First-principles data

formula, space group, case, method, calculated band gap Eg [eV], experiment
SnGe5, P3m1, -, HSE, 0.00, -
MnAlSi, I4/mmm, -, PBEsol+SOC, 0.00, -
MgYAuGa, F-43m, -1% strain applied along the [110] axis, HSE, 0.00, -
In3P2As, C222, -, r2SCANh, 1.18, -
LaAu3Cu2, P6/mmm, -, HSE, 0.00, -
ordered Mg0.25Cd0.75S, R3m, -3% isotropic strain within the (10-10) plane, mBEEF, 2.17, -
B3P2Sb, Imm2, -, AM05, 0.56, -
Al4AsSb3, P3m1, -, GW (G0W0@PBEsol), 0.94, -
PbSnO3, C2/m, -, HSE, 2.86, "PbSnO3 (Fd-3m): band gap 2.8 eV (powder, UV-vis diffuse reflectance)"
TlMgGaI2Br4, C2, on the lattice of TlMgInI2Br4, HSE, 2.76, -
MgScCuP2, P3m1, -, r²SCAN, 0.00, -
Mg8SeSTe6, Pm, +2% strain applied along the [010] axis, r2SCAN+D3(BJ), 3.12, -
Mg5CdZn2O8, P4/mmm, at 10 GPa, evGW@r2SCAN, 3.43, -
Cd3Mg3S2Se4, P3m1, -, WC, 1.17, -
Be2ZnSSe2, Cmc21, -, vdW-DF3-opt2, 3.09, -
Sc3CoAl3Ge2, P-62m, "+1.5% biaxial strain in the (10-10) plane, other dimensions held", GGA-PBEsol, 0.00, -
LiBaAs, P-6m2, -, r²SCAN, 1.00, -
LiNbO3-type ZnGeO3, -, +2% strain applied along the [11-20] axis, SCAN0, 4.64, -
ordered MgTe0.5Se0.5, P4/mmm, 1/1 superlattice, HSE, 1.41, -
TiMoRu2, Cmcm, -, HSE, 0.00, -
Rb2LiInF6, Fm-3m, -, TASK, 8.21, -
CuZnGa, P-62m, -, r²SCAN, 0.00, -
GeSbAs2, Cm, -, GGA-PBEsol, 0.00, -
Lu2S2Te, P-3m1, on the lattice of La2S2Te, HSE, 2.34, -